Computed values

[SevenNet-l3i5 (machine-learned potential)] bixbyite In2O3 (Ia-3): volume = 13.7 Å³/atom [experiment: volume 12.94 Å³/atom (diffraction)]
[DFT (r2SCAN)] Rb2Cs2OBr2 (I4/mmm): static dielectric constant = 7.8
[DFT-PBEsol] Al2GaP2Sb (P3m1): lowest optical phonon at the zone centre (negative if imaginary) = 57.12 cm⁻¹, mean lattice thermal conductivity at 300 K = 23.35 W/(m K), lattice thermal conductivity across the c axis at 300 K = 28.52 W/(m K), lattice thermal conductivity along the c axis at 300 K = 12.99 W/(m K), mean lattice thermal conductivity at 300 K with a single isotope of each element = 23.58 W/(m K)
[r²SCAN+rVV10] Co4NbTa3Ge4 (P-43m), ε_[110] = -0.5%, uniaxial: volume = 15.0 Å³/atom